crystal  space group  system  method  remark  calculated band-gap energy [eV]  experiment
ZrNb2C2  R-3m, no. 166  on the lattice of TaNb2C2  BEEF-vdW  -  0.0  -
Al2Se2S  Cm, no. 8  on the lattice of Ga2Se2S  HSE06+D3(BJ)  -  2.9  -
La3YS6  P3m1, no. 156  -0.5% biaxial strain in the (11-20) plane  r2SCAN50  -  5.5  -
Au3SnBi2  I4/mmm, no. 139  -  HSE06 hybrid DFT  -  0.0  -
4H-SnS2  P6_3mc, no. 186  at 4.5 GPa  HSE06+D3(BJ)  -  1.7  SnS2 (4-layer polytype, P63mc) at ambient pressure: band gap 2.22 eV (optical absorption)
brownmillerite Sr2In2O5  Ima2, no. 46  -1.6% uniaxial strain along [100]  DFT (PBEsol)  -  1.0  -
PdF3  R-3c  +1.8% shear strain between [1-100] and [11-20]  DFT (PBEsol)  -  0.0  -
PtZnSi4N4  P4_2/mcm, no. 132  -  HISS  -  2.8  -
GaAlTeS2  Cmc2_1, no. 36  -  HSE06+D3(BJ)  -  1.5  -
HgTe  P4_2/mnm, no. 136  +1.5% biaxial strain in the (001) plane  r2SCAN meta-GGA  -  0.0  unstrained HgTe (F-43m): band gap 0.0 eV (300 K)
SrSnPbTe3  Imm2  -  HSE06 hybrid DFT  -  1.4  -
RbSc2Cl7  Cmmm, no. 65  -3% biaxial strain in the (001) plane  evGW@r2SCAN  -  6.4  -
AgAl  Pmma, no. 51  -  r2SCAN meta-GGA  -  0.0  -
ZnPbSn2P3Sb  P1, no. 1  +1% biaxial strain in the (100) plane, other dimensions held  SOGGA11-X  -  1.8  -
ordered Ge0.75Sn0.25O2  C2/m, no. 12  -  HSE06 hybrid DFT  -  3.3  -
ordered CdS0.6Se0.2Te0.2  Imm2, no. 44  -  DD-RSH-CAM  -  1.7  -
GaAl5N5P  P3m1  +3% biaxial strain in the (0001) plane, other dimensions held  HSE06 hybrid DFT  -  0.0  -
ordered Mg0.25Hg0.75Se0.25Te0.75  R3m, no. 160  -  HISS  -  0.5  -
HfNbRuZn  I4/mmm  -  r2SCAN+SOC  -  0.0  -
ordered AlAs0.75Sb0.25  P-4m2, no. 115  -  HSE06 hybrid DFT  -  1.7  -
nitratine (NaNO3)  R-3c  -  LMBJ  -  5.9  -
ordered In0.5Al0.5P0.5As0.5  Pmm2, no. 25  -2.4% biaxial strain in the (010) plane  HSE06 hybrid DFT  -  1.6  -
ordered VW0.5Mo0.5  Fm-3m, no. 225  at 1.5 GPa  DFT-LDA  -  0.0  -
SrGaPO  P3m1, no. 156  -  mBEEF  -  2.4  -
K2MgH3F  Immm  -  HSE06 hybrid DFT  -  4.7  -
SbI3Br2Cl6  P-1, no. 2  at 6 GPa  DD-RSH-CAM  -  2.2  -
KHI2  P6_3/mmc, no. 194  -  DFT (PBEsol)  -  3.9  -
CdZn2SSe2  Cm, no. 8  +3% uniaxial strain along [100], other dimensions held  HSE06 hybrid DFT  -  1.9  -
Zr2AuAg  Pmmm  -  HSE06 hybrid DFT  doubtful: it relaxed to a cell whose proportions differ from the given one's by over 8%  0.0  -
Ta2S5  C2/c  -  HSE06 hybrid DFT  -  1.0  -
Y3Rh2In  P4/mmm, no. 123  -  HSE06 hybrid DFT  -  0.0  -
HfVW2  Cmmm, no. 65  on the lattice of NbVW2  r2SCAN meta-GGA  -  0.0  -